Computed values

Ga2AlAs3 (gallium aluminum arsenide) (Imm2), Ge_As defect (next to 2 Al and 2 Ga), 1 out of 15
functional: GGA-PBE
remark: doubtful
substitution energy: 1.50 eV

TiCrSe2 (P-3m1), (10-10) surface, 6.4 Å film
functional: GGA-PBE
calculated band gap: 0.00 eV

CoB (Pnma), (001) surface, 5.8 Å film
functional: LDA
work function: 5.40 eV

InAs (indium(III) arsenide) (Pa-3)
functional: r²SCAN
volume: 26.1 Å³ per atom
measured: InAs (F-43m): volume = 27.79 Å³/atom (diffraction)

TiSiC2 (R3m), (11-20) surface, 6.3 Å film
functional: PW91
remark: doubtful: it includes the strain energy of another functional's geometry
surface energy: 1.93 J/m²

ScZnInO4 (scandium zinc indium oxide) (R3m)
functional: GGA-PBEsol
hole mass (harmonic mean over directions): 1.906 m_e
shear modulus (Hill average): 52.83 GPa
Young's modulus (Hill average): 142.4 GPa
elastic constant C11: 248.4 GPa
elastic constant C12: 155.5 GPa

BeSnAs2 (beryllium tin arsenide) (R3m), (11-20) face, film thickness 4.0 Å
functional: MACE-MPA-0+D3(BJ) (machine-learned potential)
surface energy: 0.80 J/m²

Ta2WMoS8 (tantalum tungsten molybdenum sulfide) (Pmm2), Vac_Ta^0 defect (site 2 of 2), supercell of 24 atoms
functional: GGA-PBE
density of states within about 0.4 eV of the Fermi level: 0.530 states/eV per atom

NiAg3 intermetallic (Pm-3m), (111) face, film thickness 9.2 Å
functional: GGA-PBE
work function: 4.61 eV

Fe2Ni (P-3m1), (10-10) surface, 14.0 Å film
functional: GGA-PBEsol
work function: 4.36 eV

CaCrO4 (I41/amd), (110) surface, 5.2 Å film
functional: PET-OMAD-S (machine-learned potential)
surface energy: 0.44 J/m²

ordered AlAs0.5Sb0.5(11-20) surface (P3m1), film thickness 6.3 Å
functional: HSEsol
ionization potential: 5.58 eV

WSTe (R3m)
functional: PBE+D3(BJ)
volume: 20.6 Å³ per atom

La2O3 (lanthanum(III) oxide) (C2/m), Cl_O defect (12-fold site), -4.5% (11-20) epitaxial strain, dopant fraction 1/15
functional: GGA-PBEsol
lattice constant a: 6.459 Å
lattice constant b: 4.210 Å
lattice constant c: 5.764 Å
mean distance from the doped site to its 12 nearest neighbours: 2.937 Å
change in volume per atom: 2.684 %

Fe2CoNi intermetallic (P4/mmm), (110) face, film thickness 6.2 Å
functional: GGA-PBE
work function: 4.79 eV

Ta2Nb2CN3 (P3m1)
functional: PET-OMat-S (machine-learned potential)
elastic constant C44: 175.7 GPa
Poisson's ratio (Hill average): 0.240
longitudinal speed of sound in a polycrystal: 7.188 km/s
transverse speed of sound in a polycrystal: 4.204 km/s
elastic Debye temperature: 620.8 K